Al4 As4 S1 Zn1 (space group #160) ((0001) plane strained biaxially by +1.6%) was studied in AM05, where its volume equals 22.9 Å³ per atom.

Within PBEsol, Mg4Bi2AsPO12 (space group Amm2) (at 6 GPa) is found to have a volume of 12.0 Å³ per atom.

Within r2SCAN, S2 Sn1 (space group #140) is found to have a volume of 22.6 Å³ per atom.

Within r2SCAN, B5 N1 P3 Sb1 (space group #160) is found to have a volume of 11.8 Å³ per atom.

Within HISS, Al1 Pt4 Ta1 (space group #216) is found to have a volume of 16.1 Å³ per atom.

Within r2SCAN, K1 S2 Sb1 (space group #164) is found to have a volume of 26.3 Å³ per atom.

As measured, Gd2O3 (Ia-3) has a volume of 15.70 Å³/atom (diffraction). hexagonal Gd₂O₃ (space group #164) was studied in SevenNet-0 (machine-learned potential), where its volume equals 14.5 Å³ per atom.

RhPtAl2 (space group P4/mmm) was studied in LDA, where its volume equals 13.5 Å³ per atom.

Cu1 Sc3 Si2 Y3 (space group #189) was studied in PET-MAD-S 1.6 (machine-learned potential), where its volume equals 22.7 Å³ per atom.

Within PBEsol, Ge1 O4 Ti1 (space group #9) ((100) plane strained biaxially by +2%) is found to have a volume of 21.8 Å³ per atom.

N1 V2 Zn1 (space group #194) was studied in PBEsol, where its volume equals 11.3 Å³ per atom.

Measurements on Ba2 La1 Nb1 O6 (C2/m) find a volume of 15.61 Å³/atom (300 K, diffraction). Within PET-MAD-S 1.6 (machine-learned potential), Ba2 La1 Nb1 O6 (space group #12) is found to have a volume of 16.2 Å³ per atom.

ZrSn2Se6 (space group R-3) was studied in LDA, where its volume equals 24.6 Å³ per atom.

N4 Nb1 Ta2 Zr1 (space group #25) was studied in r2SCAN+rVV10, where its volume equals 10.9 Å³ per atom.

Experimentally, PdSe2 (Pbca) at ambient pressure has a volume of 21.20 Å³/atom (diffraction). 1T-PdSe₂ (at 10 gigapascals) was studied in LDA, where its volume equals 17.1 Å³ per atom.

Within r2SCAN, Ag1 At4 In1 (space group #82) ((001) plane strained biaxially by -1.6%) is found to have a volume of 45.5 Å³ per atom.